Within rev-vdW-DF2, orthorhombic PdS$_2$ [Pbca, no. 61] is found to have a lattice parameter a of 5.516 Å, a unit-cell parameter b of 5.591 Å and a lattice parameter c of 7.356 Å. In the lab, it shows a = 5.46, b = 5.541, c = 7.531 Å (powder, on the paper's own axes).